First-principles data

Compound; Space group; System; Theory; Remark; Result; experiment
KBaAs; F-43m; gap: HSE06, wavelength: 589, thickness: 500; an independent-particle absorption spectrum (r2SCAN+rVV10, shifted to HSE06's gap); -; "theoretical optical absorption edge minus bandgap 0.45 eV; index of refraction n for 589 nm light 2.90; Δn(589 nm) 0.000"; -
Li7Mn2O6F3; P-31m; -; r2SCAN+U; the magnetic order is undecided; magnetic moment per atom 0.3 μ_B/atom; -
Ba3Ti3O6(BO3)2; P31m; -; r2SCAN; -; theoretical band gap 3.0 eV; -
Li2PtSi; P42/mmc; -; r2SCAN; -; V/N 13 Å^3/atom; -
A15 Ta3Sb; -; -; r2SCAN; -; V/N 18 Å^3/atom; volume = 18.24 Å³/atom (diffraction)
Tl5SbO5; Cmc21; -; r2SCAN; -; conduction-band effective mass 0.87 m₀; -
Sr5In3; I4/mcm; -; r2SCAN+rVV10; -; "signed spin polarisation of the current (majority +, minority −) 0.0 %; root-mean-square band velocity at E_F 2.94 10⁵ m/s; minimum plasma energy ħω_p over all directions 1.96 eV; ρ_0λ 37.5 10⁻¹⁶ Ω m²; best-axis ρλ product 35.4 10⁻¹⁶ Ω m²; ρλ along the worst axis 38.6 10⁻¹⁶ Ω m²"; -
Sr2NCl; R-3m; -; the Bethe-Salpeter equation (on r2SCAN's bands); -; "total oscillator strength of the lowest bright exciton 0.39 per nm³; exciton singlet–triplet splitting 38.5 meV; oscillator strength f of the lowest-energy bright exciton, maximized over light polarization 0.6 per nm³; BSE binding energy of the lowest singlet exciton 0.488 eV; energy offset ΔE of the lowest optically bright exciton from the lowest singlet state 23 meV"; -